Computed values

Calculations on a (01-12)-oriented Ba2CoB6O12 surface [R-3, #148] (terminated by O (out of BO) over Ba, B (out of BO) and O) with r²SCAN+U yield a surface relaxation Δz of the outer O atoms (relative to the slab center, outward positive) of -0.02 Å.
Calculations on TaO2 [P21/c] with r2SCAN meta-GGA yield a calculated minimum vertical band gap in the presence of SOC of 0.67 eV. As measured, TaO2 (P42/mnm) has a band gap of 0.3 eV (film, spectroscopic ellipsometry).
With r²SCAN+rVV10 with HSE06 band edges, we obtain for substitutional N on the Se site in GeSiSe3 [C2/m, #12] (4i site, fractional coordinates 0.15, 0, 0.59, growth regime where this defect forms most readily) a defect formation enthalpy with the Fermi energy at midgap of 1.92 eV.
Calculations on perovskite BaHfS3 with r2SCAN meta-GGA yield a closest Hf–S contact distance of 2.52 Å and a closest Ba–S contact distance of 3.17 Å.